First-principles data

When Ga2AlN3 (space group P63mc) (+3.38% shear strain between [0001] and [11-20]) is calculated with RPBE, the theoretical smallest direct gap is 2.591 eV. In the lab, Ga2AlN3 (alloy, P63mc) shows a band gap of 4.09 eV (film, photoluminescence peak).
When Au₃SbSn (space group P2/m) is calculated with DFT-PBEsol, the density of states within about 0.2 eV of the Fermi level is 0.335 states/eV per atom.